{"compound": "MnTi4Zr", "space_group": "#2", "method": "SCAN+rVV10", "calculated energy band gap [eV]": 0.00}
{"compound": "Mo2TaHf", "space_group": "#123", "method": "DFT (r2SCAN)", "intrinsic resistivity at 300 K [micro-ohm cm]": 16.0}
{"compound": "WRuCoNi", "space_group": "Pmmm", "system": "+3% biaxial strain in the (001) plane, other dimensions held", "method": "PBEsol+DMFT", "calculated energy band gap [eV]": 0.00}
{"compound": "AsPO2F6", "space_group": "#2", "system": "pressurized to 4 GPa", "method": "r2SCAN+D3(BJ)", "average volume per atom [Å³/atom]": 11.1}
{"compound": "Mn6N", "space_group": "P-31m", "method": "MACE-MPA-0 (machine-learned potential)", "heat of formation [eV per atom]": -0.17}
{"compound": "PtK2S2", "space_group": "#71", "experimental value": "volume 23.82 Å³/atom (diffraction)", "method": "DFT (LDA)", "average volume per atom [Å³/atom]": 22.3}
{"compound": "InCuMg2S4", "space_group": "#121", "method": "DD-r2SCANH", "calculated direct gap Eg,dir [eV]": 2.865}
{"compound": "Nb2PdS4Se2", "space_group": "#12", "system": "under uniaxial strain of -1% in the [010] direction", "method": "r2SCAN+D3(BJ)", "remark": "without LO-TO splitting", "highest optical phonon frequency at Γ [cm⁻¹]": 383}
{"compound": "Zn3Ru2La", "space_group": "#191", "method": "SOGGA", "D(E) averaged from about 0.2 eV below to about 0.2 eV above EF [states/eV per atom]": 0.699}
{"compound": "PbSn2GeSe2Te2", "space_group": "#6", "system": "+0.8% (001) biaxial strain", "method": "r2SCAN+rVV10", "d_max from Te to its first coordination shell [Å]": 3.667, "εzz (z normal to the (001) plane) [%]": -0.332}
{"compound": "InAgSb2", "space_group": "#25", "method": "DFT-PBEsol", "D(E) averaged from about 0.2 eV below to about 0.2 eV above EF [states/eV per atom]": 0.495, "mean magnitude of the group velocity on the Fermi surface [10⁵ m/s]": 8.054}
{"compound": "HfTiW4", "space_group": "F-43m", "method": "hybrid DFT (HSE06)", "calculated energy band gap [eV]": 0.00}
{"compound": "W", "space_group": "P6/mmm", "method": "DFT (LDA)", "D(E) averaged from about 0.2 eV below to about 0.2 eV above EF [states/eV per atom]": 1.241, "mean magnitude of the group velocity on the Fermi surface [10⁵ m/s]": 3.994}
{"compound": "Ga2MnV", "space_group": "#216", "system": "cell parameters taken from VMnAl2", "method": "PBEsol+DMFT", "max. long-lived d moment (PM state) [Bohr magnetons]": 0.274, "largest instantaneous d-shell magnetic moment [Bohr magnetons]": 2.079, "quasiparticle mass enhancement factor m*/mb": 1.338}
{"compound": "W2NbS4Te2", "space_group": "#8", "method": "rVV10", "heat of formation [eV per atom]": -0.68}
{"compound": "AlAg2Lu3", "space_group": "#164", "method": "GAM", "remark": "doubtful: it includes the strain energy of another functional's geometry", "heat of formation [eV per atom]": -0.14}
{"compound": "δ-AuSn", "space_group": "P63/mmc", "system": "+2.4% biaxial strain in the (0001) plane, other dimensions held", "method": "vdW-DF", "D(E) averaged from about 0.2 eV below to about 0.2 eV above EF [states/eV per atom]": 0.408, "mean magnitude of the group velocity on the Fermi surface [10⁵ m/s]": 10.08, "average in-plane normal stress (+ tensile, − compressive) [GPa]": 2.377}
{"compound": "B2 TlLi", "experimental value": "a = 3.42 Å (CsCl type)", "method": "DFT-PBEsol", "cell length a [Å]": 3.418, "density [g/cm^3]": 8.786, "⟨dNN⟩ [Å]": 2.960}
{"compound": "PtPdSr2", "space_group": "#160", "system": "cell parameters taken from Sr2PdCu", "method": "PET-MAD-S 1.6 (machine-learned potential)", "remark": "without LO-TO splitting", "highest optical phonon frequency at Γ [cm⁻¹]": 220}
{"compound": "AuAlOSe", "space_group": "#67", "method": "DFT (r2SCAN)", "heat of formation [eV per atom]": -1.04}
{"compound": "Mg2ScPd", "space_group": "F-43m", "method": "rev-vdW-DF2", "average volume per atom [Å³/atom]": 19.0}
{"compound": "NaGeP", "space_group": "#160", "method": "DFT (LDA)", "elastic Debye temperature θD [K]": 354.1}
{"compound": "KLiMg2Bi2", "space_group": "P4mm", "method": "DFT-PBEsol", "remark": "doubtful", "hole effective mass (harmonic mean over directions) [mₑ]": 0.336}
{"compound": "Sr2Sb2O5", "space_group": "C2/m", "method": "DFT (LDA)", "remark": "doubtful: it relaxed to a cell whose proportions differ from the given one's by over 8%", "heat of formation [eV per atom]": -2.29}